First-principles data

monoclinic CuGeO₃ (copper germanate) (C2/m) by r2SCAN+U+rVV10 -> volume 11.3 A^3/atom [measured: CuGeO3 (Pmma): volume = 11.98 Å³/atom (diffraction)]
Li13Pd10H13 (Pmmm) by r2SCAN -> ΔHf -0.40 eV per atom
B2 ScRu by RPA on RPBE's orbitals, for r2SCAN's lowest face -> surface formation energy calculated within the random-phase approximation (RPA) 2.19 J m⁻²
Zn2PBr (I-42d) by HSE06 -> ΔHf -0.58 eV per atom
tetragonal Fe₂Pt₃Bi (I4/mmm), elements: metals by r2SCAN -> formation energy of the most stable exchange antisite pair 0.66 eV
rhombohedral ordered Hg₀.₂Cd₀.₈Te (R3m) by HSE06+D3 -> ΔHf -0.41 eV per atom
orthorhombic Lu₅Co₆Ni₅ (Imm2), neutral nickel vacancy (V_Ni) by r2SCAN -> vacancy-induced change in total magnetic moment -0.26 μB
HgCdS2 (P3m1) by an optimally tuned hybrid with spin-orbit coupling -> calculated E_gap 1.45 eV
tetragonal La₅Te₄ (I4/m) by r2SCAN -> elastic shear modulus 21 GPa, elastic modulus 55 GPa
cubic WMo₂Al (Fm3̄m) by r2SCAN -> elastic shear modulus 78.9 GPa, elastic modulus 213 GPa
monoclinic BiAuO₂ (C2/c) by r2SCAN -> volume 20.2 A^3/atom
ZnBe2SeS2 (Cmc21), (010) surface by r2SCAN+rVV10 -> surface energy per unit area 0.68 J m⁻²